NbNi4Al5 in P4/mmm, (101) surface, 8.4 Å film / HISS+SOC / computed band gap 0.0 eV
Sn5SiGe6 in P1, neutral Sn vacancy defect (next to 1 Ge and 3 Sn), pure-element reservoirs, 24-atom supercell / MACE-MPA-0 (machine-learned potential) / ΔE_f 0.8 eV
trigonal BaSi2 in P-3m1 / r2SCAN / C33 83.52 GPa / C44 51.20 GPa / Poisson's ratio (Hill) 0.195 / polycrystalline longitudinal sound velocity 5.122 km/s / v_t (polycrystal) 3.153 km/s / θ_D from elastic constants 351.7 K [observed: BaSi2 (Pnma): longitudinal speed of sound = 4.1 km/s (measured sound velocity), Debye temperature = 260 K]
CaRhCu4 in F-43m / HISS / density of states within about 0.4 eV of the Fermi energy 0.278 states/eV per atom
CuAl2Se4 in I-42m, (101) face, 4.8 Å thin film / optB86b-vdW / computed band gap 0.0 eV
L12 VIr3, Sn incorporated on the vanadium sublattice, 1/8 substitution / r2SCAN / a-axis lattice constant 3.827 angstrom / avg. dopant–NN distance (12 neighbors) 2.779 angstrom / relative variation of the volume per atom 1.422 %
Pb3ZnSTe2Se in Pm / HSE06 / computed band gap 1.2 eV
Sc2IrCu in Fm-3m, neutral Sc vacancy defect, pure-element reservoirs, 32-atom supercell / r²SCAN+SOC / ΔE_f 3.3 eV
SrMg2Ag4 in I4/mmm / r²SCAN+SOC (remark: doubtful) / density of states within about 0.2 eV of the Fermi energy 0.327 states/eV per atom
Cd4Hg3Te7 in R3m, Mg incorporated on the Cd sublattice (site 3 of 4), 1/12 substitution / HSE06 / a-axis lattice constant 8.036 angstrom / cell length b 4.639 angstrom / lattice constant c 26.62 angstrom / avg. dopant–NN distance (4 neighbors) 2.804 angstrom / relative variation of the volume per atom -0.218 %
YAuAgGa in Imm2 / rev-vdW-DF2 / density of states within about 0.4 eV of the Fermi energy 0.367 states/eV per atom
RuRhNi2 in I-4m2, (100) face, 3.6 Å thin film / PET-OMat-S (machine-learned potential) / γ_surf 2.4 J m⁻²
Rb2MgMnF6 in Fm-3m, neutral Mg vacancy defect, 40-atom supercell / PBEsol+U / total magnetic moment per cell 18 μB / highest spin magnetic moment among all atomic sites 4.697 μB
Heusler TiCo2Al in Fm-3m, Nb incorporated on the Al sublattice, 25% Nb-doped / r2SCAN / density of states within about 0.4 eV of the Fermi energy 0.399 states/eV per atom / spin polarization around the Fermi energy 87.07 % / total magnetic moment per cell 5.98 μB / highest spin magnetic moment among all atomic sites 1.114 μB
GaF3 in R-3c, (10-10) surface, 7.2 Å film / HISS / electron affinity (EA) 4.5 eV
IrCo5Ni in Cm / r2SCAN / total magnetic moment per atom 1.5 μ_B/atom
KNaTa2O6 in P4/mmm / HSE06 (remark: doubtful: two programs disagree under PBEsol) / formation energy per atom -2.8 eV atom⁻¹
KLaSSe in R3m, (11-20) surface, 6.5 Å film / HSE06 / ionization potential 4.7 eV
breyite (CaSiO3) in P-1, H incorporated on the O sublattice (site 1 of 9), 1/36 substitution / PBEsol (remark: doubtful) / total magnetic moment per cell 0.111 μB / highest spin magnetic moment among all atomic sites 0.013 μB
SrH2S2 in P-3m1, neutral Sr vacancy defect, pure-element reservoirs, 45-atom supercell / r²SCAN+D3(BJ) / ΔE_f 8.6 eV
In2AlGaO6 in Cm / r2SCAN (remark: doubtful) / directional harmonic mean hole mass ⟨1/m_h*⟩⁻¹ 1.577 m_e
PbSi2C3 in P3m1, B incorporated on the C sublattice (site 4 of 6), 16.7% B-doped / r2SCAN / a-axis lattice constant 3.304 angstrom / lattice constant c 16.78 angstrom / avg. dopant–NN distance (4 neighbors) 2.045 angstrom / relative variation of the volume per atom 3.371 %
Ni5Ga2Sb in I4/mmm / r2SCAN / density of states within about 0.4 eV of the Fermi energy 0.507 states/eV per atom
PdF4, (100) film, about 12 Å thick, with Br for the outermost F / vdW-DF3-opt2 / electron affinity (EA) 7.5 eV